Within HSE06, Ta6As5P [P-62m] is found to have a volume of 16.9 A^3/atom. Within PET-OMat-S (machine-learned potential), Rh10SnPb [C2/m] (under uniaxial strain of -1% in the [100] direction) is found to have a volume of 15.2 A^3/atom. Ta2GaC [R3m] was studied in PBEsol, where its volume equals 13.9 A^3/atom. Within LDA, Mg2HfZn3 [P4/mmm] is found to have a volume of 16.1 A^3/atom. Within GFN1-xTB (tight binding), WSSe [R3m] (under an applied pressure of 4 GPa) is found to have a volume of 16.6 A^3/atom. Within r²SCAN+rVV10, Mn6N [P-31m] (+1.6% (0001) biaxial strain) is found to have a volume of 9.9 A^3/atom. NbZn [P4/mmm] was studied in r²SCAN+SOC, where its volume equals 15.9 A^3/atom. SrAu2MgSn [I-4m2] was studied in HSE06, where its volume equals 24.5 A^3/atom. Zr2S [P6_3/mmc] was studied in HSE12, where its volume equals 20.1 A^3/atom. Sc3Se2Te2 [C2/m] was studied in SevenNet-l3i5 (machine-learned potential), where its volume equals 26.4 A^3/atom. Cu2SiO4 [I-42d] was studied in PBEsol, where its volume equals 11.1 A^3/atom. Within r²SCAN+D3(BJ), CdCl2 [P-3m1] is found to have a volume of 24.7 A^3/atom. Experimentally, CdCl2 (R-3m) has a volume of 24.94 Å³/atom (diffraction). ordered Cd0.5Zn0.5In2O4 [R3m] was studied in LDA, where its volume equals 13.0 A^3/atom. Within HISS, ordered PbS0.5Se0.25Te0.25 [I-4m2] is found to have a volume of 29.1 A^3/atom. Within rSCAN, Mg2GeS4 [Fd-3m] is found to have a volume of 19.4 A^3/atom. BiSbSTe2 [Cm] (under uniaxial strain of -2% in the [010] direction) was studied in rVV10, where its volume equals 31.7 A^3/atom.